1. TiRhCoAl (No. 99): MACE-MPA-0 (machine-learned potential) K0 190 GPa
2. sphalerite-type cadmium telluride: MACE-MPA-0 (machine-learned potential) K0 33 GPa; vs experiment: bulk modulus = 42 GPa (zincblende, powder, high-pressure XRD)
3. SnGe2SeTe2 (No. 156): DFT (LDA) K0 45 GPa
4. ordered Ta0.5Nb0.5As0.5P0.5 (No. 7): DFT-PBE K0 182 GPa
5. ordered Hf0.25Ti0.75Si2 (No. 21): PET-OMat-S (machine-learned potential) K0 135 GPa
6. BaSr2Ti3O9 (No. 164): SevenNet-0 (machine-learned potential) K0 164 GPa
7. Se (Pm-3m): PET-OMAD-S (machine-learned potential) K0 76 GPa; vs experiment: Se (phase not stated): bulk modulus = 9.1 GPa (298 K, isothermal)
8. InGaS3 (No. 8): PET-OMat-S (machine-learned potential) K0 23 GPa